TaNi₂Cu (I-4m2, no. 119)
functional: r2SCAN
V/N: 12.4 Å³ per atom

ordered In₀.₅Al₀.₅N (R-3m, no. 166)
functional: r2SCAN
V/N: 10.4 Å³ per atom

Ca₃CuSn₂ (P4/mmm, no. 123)
functional: HSE06
V/N: 26.5 Å³ per atom

Sc₃As₂S (Immm, no. 71), at 20 GPa
functional: HSE06
V/N: 16.7 Å³ per atom

CdGa₄Sb₄Te (R3m, no. 160)
functional: SOGGA
V/N: 29.2 Å³ per atom

Li2MoOF5 (Cm)
functional: HSE06
V/N: 10.8 Å³ per atom

Sc₂N (I4₁/amd, no. 141)
functional: PBEsol
V/N: 15.5 Å³ per atom

TiSi₃C₄ (R3m, no. 160)
functional: PBEsol
V/N: 11.0 Å³ per atom

ThCr2Si2-type SrCo2Si2 (I4/mmm)
functional: r2SCAN
V/N: 16.6 Å³ per atom

PtNi₂Ge₄ (R-3m, no. 166)
functional: HSE06
V/N: 15.2 Å³ per atom

WC-type niobium mononitride
functional: MACE-MPA-0 (machine-learned potential)
V/N: 10.9 Å³ per atom
experiment: volume = 10.44 Å³/atom (diffraction)

Zn3Al (P-6m2)
functional: WC
V/N: 14.5 Å³ per atom

ordered AlP₀.₇₅As₀.₂₅ (P-4m2, no. 115), -0.8% uniaxial strain along [100]
functional: revTPSS
V/N: 21.1 Å³ per atom

In₆P₂AsSb₃ (P3m1, no. 156)
functional: HISS
V/N: 30.0 Å³ per atom

KHg₂InSe₄ (I222, no. 23)
functional: PET-OMat-S+D3(BJ) (machine-learned potential)
V/N: 30.2 Å³ per atom

ordered PbGe₀.₅Si₄.₅ (P3m1, no. 156)
functional: HSE06
V/N: 23.0 Å³ per atom